formula	symmetry	case	method	average volume per atom [A^3/atom]	experiment
HfTaNb₂S₈	C2/m, No. 12	(100) in-plane biaxial strain of +2%	rVV10	21.1	-
PbSn2HgSe4	P2/m	-	PET-OMat-S (machine-learned potential)	27.6	-
Na₂MgHgF₆	R3, No. 146	ordered R3 structure with 46% unlike-atom pairs	r²SCAN	13.4	-
Mo₂TiSe₃Te₃	Cm, No. 8	-	rev-vdW-DF2	23.5	-
Ag₂O₃	Fdd2, No. 43	(100) in-plane biaxial strain of -1%	MACE-MPA-0 (machine-learned potential)	13.3	unstrained Ag2O3 (Fdd2): volume 12.36 Å³/atom (diffraction)
CsCl-type CoSi	-	-	rMS-RPBEl	10.7	-
alpha-Ti	P63/mmc	-	HSE	17.0	volume 17.66 Å³/atom (diffraction)
MnGa2	P4/mmm	-	PET-OMat-S (machine-learned potential)	16.1	-